{"formula": "Ag₅Li₃", "sg": "P3m1, trigonal", "xc": "rSCAN", "average DOS within approximately ±0.2 eV of the Fermi level [states/eV per atom]": 0.311}
{"formula": "W2MoSe6", "case": "sheet", "xc": "PBEsol", "mh* (harmonic average over directions) [mₑ]": 0.505}
{"formula": "S₄Se₂W₃", "case": "ultrathin sheet, +3% uniaxial strain along a shortest lattice vector", "xc": "HSE06@PBE", "computed direct gap Eg,dir [eV]": 2.255}
{"formula": "Al₃Ga₃O₁₂W", "sg": "R3, rhombohedral", "xc": "LDA", "cell volume per atom [Å³ per atom]": 9.4}
{"formula": "BP₂Sc", "sg": "P3̄m1, trigonal", "xc": "r2SCAN+rVV10", "ρ [g cm⁻³]": 3.252, "⟨dNN⟩ [Å]": 2.250, "unit cell dimension a [Å]": 3.288, "unit-cell edge length c [Å]": 12.84, "avg. NN distance at the Sc site (6 neighbors) [Å]": 2.534}
{"formula": "InGaSe2", "case": "sheet", "xc": "MACE-MPA-0 (machine-learned potential)", "remark": "without LO-TO splitting", "maximum zone-center phonon frequency (no LO-TO splitting) [cm-1]": 249}
{"formula": "delta-HfN", "xc": "BLYP", "ΔHf [eV per atom]": -1.65, "measured": "formation enthalpy = -88.2 kcal/mol, or -1.91 eV/atom (B1, 298 K)"}
{"formula": "GeO₅SrTi", "sg": "P2₁/c, monoclinic", "case": "+2.4% biaxial strain in the (001) plane", "xc": "PBEsol", "unit cell dimension a [Å]": 6.952, "unit cell dimension b [Å]": 9.265, "unit-cell edge length c [Å]": 7.208, "ρ [g cm⁻³]": 4.564, "⟨dNN⟩ [Å]": 1.869, "shortest Sr–neighbor distance in the first coordination shell [Å]": 2.475, "measured": "GeO5SrTi (P21/c): a = 6.785 Å (298 K, powder X-ray diffraction, on the paper's own axes)"}
{"formula": "CaCdCl₄", "case": "ultrathin sheet", "xc": "HSE06@PBE", "computed band gap [eV]": 5.38}
{"formula": "MoP", "sg": "P-6m2", "case": "-3% biaxial strain in the (10-10) plane", "xc": "PET-OMAD-S (machine-learned potential)", "wavenumber of the lowest-lying optical phonon at the Brillouin zone centre (negative if imaginary) [cm-1]": 422.6}
{"formula": "NiWO4", "sg": "P2/c", "case": "+3% uniaxial strain along [100], other dimensions held", "xc": "SevenNet-l3i5 (machine-learned potential)", "remark": "not the ground state", "strain energy per atom [meV per atom]": 5.735, "longitudinal stress in uniaxial tension (+) or compression (−) [GPa]": 5.352}
{"formula": "ordered CuIn₀.₅Al₀.₅O₂", "sg": "C2/m, monoclinic", "xc": "PBEsol", "ΔHf [eV per atom]": -1.60}
{"formula": "Sn2Cd2SeTe3", "sg": "Pmm2", "case": "+2.4% uniaxial strain along [001]", "xc": "r2SCAN", "average DOS within approximately ±0.2 eV of the Fermi level [states/eV per atom]": 0.175}
{"formula": "cubic diamond (C)", "xc": "PBE", "cell volume per atom [Å³ per atom]": 5.8, "measured": "volume = 5.67 Å³/atom (293 K, diffraction)"}
{"formula": "ordered Hf₀.₅Zr₀.₅Si₀.₅Ge₀.₅O₄", "sg": "I4̄m2, tetragonal", "case": "+2.4% biaxial strain in the (001) plane", "xc": "r2SCAN", "CBM effective mass [mₑ]": 2.30}
{"formula": "O₄Sn₃Zn", "sg": "P4mm, tetragonal", "xc": "r2SCAN+rVV10", "cell volume per atom [Å³ per atom]": 17.0}
{"formula": "Na₂S₆TeV₃", "sg": "P6̄2m, hexagonal", "case": "+1.12% shear strain between [0001] and [1-100]", "xc": "LAK", "average DOS within approximately ±0.4 eV of the Fermi level [states/eV per atom]": 0.418}
{"formula": "rock-salt SSr", "sg": "Fm3̄m, cubic", "xc": "SevenNet-l3i5 (machine-learned potential)", "bulk elastic modulus [GPa]": 48, "measured": "bulk modulus = 58 GPa (powder)"}
{"formula": "VAg4Cd", "sg": "Cmc21", "xc": "PBE", "largest atomic spin magnetic moment [Bohr magnetons]": 2.670}
{"formula": "O₃SrTi", "sg": "P4mm, tetragonal", "case": "-0.8% biaxial strain in the (001) plane", "xc": "GW (G₀W₀@LDA)", "computed band gap [eV]": 3.58, "measured": "unstrained O3SrTi (perovskite): band gap = 3.2 eV (approximate value)"}
{"formula": "Co₂Si₂TiV", "sg": "Pmc2₁, orthorhombic", "xc": "PBE", "computed band gap [eV]": 0.00}
{"formula": "clausthalite (PbSe)", "case": "-3% uniaxial strain along [111], other dimensions held", "xc": "WC", "strain energy per atom [meV per atom]": 6.135, "longitudinal stress in uniaxial tension (+) or compression (−) [GPa]": -2.242}
{"formula": "Ga₄NSb₃", "sg": "P4̄3m, cubic", "xc": "PET-MAD-S 1.6 (machine-learned potential)", "bulk elastic modulus [GPa]": 63}
{"formula": "CaO₂Sn", "case": "ultrathin sheet, -0.8% biaxial strain in its plane", "xc": "PBE", "⟨dNN⟩ [Å]": 2.157, "vertical height h between the lowest and highest atoms [Å]": 2.020, "shortest Sn–neighbor distance in the first coordination shell [Å]": 2.114, "distance from Sn to its farthest first-shell neighbor [Å]": 2.322}
{"formula": "Co2FeSi", "sg": "Fm-3m", "xc": "LDA", "remark": "without LO-TO splitting", "maximum zone-center phonon frequency (no LO-TO splitting) [cm-1]": 335}
{"formula": "Os₂Si₃", "sg": "Pbcn, orthorhombic", "case": "+3% biaxial strain in the (001) plane", "xc": "PET-MAD-S 1.6 (machine-learned potential)", "strain energy per atom [meV per atom]": 30.40, "average in-plane stress (tensile positive) [GPa]": 11.33}
{"formula": "galena (PbS)", "xc": "rev-vdW-DF2", "remark": "without LO-TO splitting", "maximum zone-center phonon frequency (no LO-TO splitting) [cm-1]": 66, "measured": "highest zone-centre phonon = 65 cm⁻¹ (at 300 K)"}
{"formula": "Al₃CuPt", "sg": "P3m1, trigonal", "case": "+2% biaxial strain in the (0001) plane, other dimensions held", "xc": "PBE", "⟨dNN⟩ [Å]": 2.507, "shortest Al–neighbor distance in the first coordination shell [Å]": 2.468, "distance from Al to its farthest first-shell neighbor [Å]": 3.161}
{"formula": "KLaSi₄", "sg": "Pmmm, orthorhombic", "xc": "PET-OMat-S (machine-learned potential)", "cell volume per atom [Å³ per atom]": 26.4}
{"formula": "C₃HfWZr", "sg": "P3m1, trigonal", "xc": "revPBE", "computed band gap [eV]": 0.00}
{"formula": "HfO₈Sn₃", "sg": "R3̄, rhombohedral", "xc": "PBE", "ρ [g cm⁻³]": 7.933, "⟨dNN⟩ [Å]": 2.106, "unit cell dimension a [Å]": 7.391, "unit-cell edge length c [Å]": 8.796, "avg. NN distance at the Hf site (6 neighbors) [Å]": 2.126}
{"formula": "tetragonal BaO₃Ti", "case": "+1% uniaxial strain along [100]", "xc": "HSE06", "computed band gap [eV]": 3.29, "measured": "BaO3Ti (P4mm): band gap = 3.3 eV (n-type)"}